Calculated properties

formula; space group; system; observed; theory; remark; result
RbPb₂I₅; I4/mcm, No. 140; at 6 GPa; -; GGA-PBEsol; -; mean atomic volume 31.1 Å³/atom
δ-gallium(II) selenide; P6₃mc, No. 186; -1.2% biaxial strain in the (0001) plane; GaSe (P63mc): band gap = 3.0 eV (film, 2 layers, 77 K, scanning tunnelling spectroscopy); HSE06@PBE; -; calculated electronic band gap 1.79 eV
ordered Al₀.₇₅In₀.₂₅N; P6₃mc, No. 186; +3% biaxial strain in the (0001) plane; -; GGA-PBEsol; -; mean atomic volume 12.0 Å³/atom
germanium difluoride; P2₁2₁2₁, No. 19; -; -; GGA-PBE; -; electron effective mass 1.21 m0
Na₂Li₂OI₂; I4/mmm, No. 139; -; -; GGA-PBEsol; doubtful; harmonic average of the effective mass of holes over crystal directions 0.940 m0
CrTiCN; Cm, No. 8; +1.2% biaxial strain in the (001) plane; -; SCAN; -; "DOS within ~0.4 eV of EF 0.127 states/eV per atom; maximum local spin moment 2.330 μ_B"
LaRu₂Cd₂B; P4/mmm, No. 123; -; -; GGA-PBEsol; -; "DOS within ~0.2 eV of EF 0.654 states/eV per atom; isotropic shear modulus μ (Hill approximation) 63.52 GPa; Hill-averaged Young's modulus 164.8 GPa; elastic constant C11 271.8 GPa; elastic constant C12 64.27 GPa; elastic constant C13 91.43 GPa"
SnC₇; P4̄3m, No. 215; -; -; GGA-PBEsol; -; lowest ω_opt(Γ) (< 0 if imaginary) 303.8 cm-1
Pb2HgTe3; Immm; -; -; GGA-PBE; -; mean atomic volume 33.1 Å³/atom
PbAl2TiO6; P4/mmm; on the lattice of PbAl2HfO6; -; r²SCAN; doubtful; electron effective mass 1.24 m0
layered perovskite potassium tetrafluoronickelate; -; +3.38% shear strain between [100] and [001]; -; MS2; -; magnetization M 0.00 Bohr magnetons per atom
beta-GaS; P63/mmc; -; C11 = 157 GPa (β, single crystal, Brillouin scattering), C12 = 33 GPa, C13 = 15 GPa (β, single crystal, Brillouin scattering); PBE+D3(BJ); -; "isotropic shear modulus μ (Hill approximation) 21.40 GPa; Hill-averaged Young's modulus 53.38 GPa; elastic constant C11 109.8 GPa; elastic constant C12 29.63 GPa; elastic constant C13 10.75 GPa"
ordered Hf₀.₅Ti₀.₅N; P4/mmm, No. 123; +2% biaxial strain in the (001) plane; -; revPBE; -; "DOS within ~0.2 eV of EF 0.450 states/eV per atom; mean carrier speed at the Fermi energy 6.841 10⁵ m/s; average in-plane stress (σxx + σyy)/2 (tensile > 0) 10.39 GPa"
PtCoSi₄; R3̄m, No. 166; -; -; LDA; -; formation enthalpy -0.57 eV/atom
epsilon-gallium(II) telluride; -; -; -; r2SCAN+D3(BJ); -; electron effective mass 0.36 m0
ordered Ba₀.₅Sr₀.₅ZrO₃; Fm3̄m, No. 225; +1.6% biaxial strain in the (111) plane, other dimensions held; -; HSE06@PBE; -; calculated smallest direct gap 4.973 eV
TaSiC₂; P3m1, No. 156; -1% biaxial strain in the (0001) plane; -; GGA-PBE; -; mean atomic volume 12.2 Å³/atom
YCo₄Ni; P6̄m2, No. 187; +6.75% shear strain between [11-20] and [0001]; -; SevenNet-0 (machine-learned potential); -; "energy relative to the unstrained structure 10.76 meV/atom; shear component of the stress tensor 3.647 GPa"
CoZnOS; P3m1, No. 156; +2.4% biaxial strain in the (0001) plane; -; LDA+U; -; maximum local spin moment 2.562 μ_B
Ba₂TiTaO₆; P4/mmm, No. 123; -; -; LDA; doubtful: it includes the strain energy of another functional's geometry; formation enthalpy -3.42 eV/atom
rhombohedral BiFeO3; R3c; +2.4% biaxial strain in the (0001) plane; BiFeO3 (perovskite): saturation moment per atom = 0.01 μB (in a saturating field, 5 K, weak ferromagnetism of canted antiferromagnet, epitaxial film, SQUID magnetometry); mBJ; -; magnetization M 0.00 Bohr magnetons per atom
ordered In₀.₅Ga₀.₅N; R3̄m, No. 166; -; -; GGA-PBEsol; -; lowest ω_opt(Γ) (< 0 if imaginary) 127.1 cm-1
Ta₂Ru₃Co₃; Pmmm, No. 47; +6.75% shear strain between [010] and [100]; -; LDA; -; DOS within ~0.2 eV of EF 1.107 states/eV per atom
rhombohedral gallium trifluoride; -; -; -; GGA-PBE; -; low-frequency dielectric constant 6.8
TaNiAl₂; I4/mmm, No. 139; -; -; GGA-PBE; -; elastic constant C44 -3.27 GPa
Al₂NP; P6̄m2, No. 187; -; -; PBE+D3(BJ); -; "unit-cell edge length a 3.652 Å; cell parameter along the c axis 5.537 Å; calculated density 2.568 g/cm^3; mean nearest-neighbour distance 2.109 Å"
PdTaNbSe6; Cm; -; -; rVV10; -; DOS within ~0.2 eV of EF 0.166 states/eV per atom
L12 Pt₃Zn; Pm3̄m, No. 221; -; -; r²SCAN; -; formation enthalpy -0.36 eV/atom
Cs2PtC2; P-3m1; +1.5% uniaxial strain along [0001]; -; GGA-PBEsol; -; "lowest ω_opt(Γ) (< 0 if imaginary) 27.54 cm-1; ε∞ (isotropic average) 6.827; n_avg (long-wavelength limit, mean over directions) 2.613"
ordered Sn₀.₂Si₀.₈C; I4̄m2, No. 119; +1.5% biaxial strain in the (100) plane; -; GFN1-xTB (tight binding); -; "harmonic average of the effective mass of holes over crystal directions 0.807 m0; energy relative to the unstrained structure 7.081 meV/atom; average in-plane stress (σxx + σyy)/2 (tensile > 0) 6.346 GPa"
Mn₃RuSi₄; R3, No. 146; at 4 GPa; -; GGA-PBE; -; mean atomic volume 11.8 Å³/atom
Ta₂TiRuO₈; P2/m, No. 10; -; -; SevenNet-l3i5 (machine-learned potential); without LO-TO splitting; highest phonon wavenumber at q = 0 (without LO–TO splitting) 716 cm-1